First-principles data

TiSn3S8 (R-3m) by PET-OMat-S (machine-learned potential) (remark: without LO-TO splitting) -> highest zone-center phonon frequency 317 cm⁻¹
In₅BN₆ (Pmm2) by GFN1-xTB (tight binding) (remark: without LO-TO splitting) -> highest zone-center phonon frequency 866 cm⁻¹
Mg2ZrSnO6 (Fm-3m) by rigid-ion Morse (force field) (remark: without LO-TO splitting) -> highest zone-center phonon frequency 1008 cm⁻¹
PtAgCuAl (Pmmm) by PET-OMat-S (machine-learned potential) (remark: without LO-TO splitting) -> highest zone-center phonon frequency 237 cm⁻¹
TiSi (Cmmm) by DFT-PBE (remark: without LO-TO splitting) -> highest zone-center phonon frequency 352 cm⁻¹
NaLaTa2O6 (P4/mmm) by SevenNet-l3i5 (machine-learned potential) (remark: without LO-TO splitting) -> highest zone-center phonon frequency 675 cm⁻¹
wurtzite ZnSe, +1% biaxial strain in the (0001) plane by Stillinger-Weber (force field) (remark: without LO-TO splitting) -> highest zone-center phonon frequency 334 cm⁻¹ [observed: unstrained ZnSe (zincblende, F-43m): highest zone-centre phonon = 207 cm⁻¹ (Raman scattering)]
Zr₂FePd₃ (R-3m) by PET-OMat-S (machine-learned potential) (remark: without LO-TO splitting) -> highest zone-center phonon frequency 309 cm⁻¹
InAl₂BP₄ (P3m1), +1.5% uniaxial strain along [0001] by DFT-PBEsol (remark: without LO-TO splitting) -> highest zone-center phonon frequency 662 cm⁻¹
PtNi₃Ge₂Si₂ (Pm) by PET-OMat-S (machine-learned potential) (remark: without LO-TO splitting) -> highest zone-center phonon frequency 402 cm⁻¹
Pb2SSe, sheet by DFT-PBEsol (remark: without LO-TO splitting) -> highest zone-center phonon frequency 244 cm⁻¹
B₃SbN₂As₂ (P3m1) by GFN1-xTB (tight binding) (remark: without LO-TO splitting) -> highest zone-center phonon frequency 930 cm⁻¹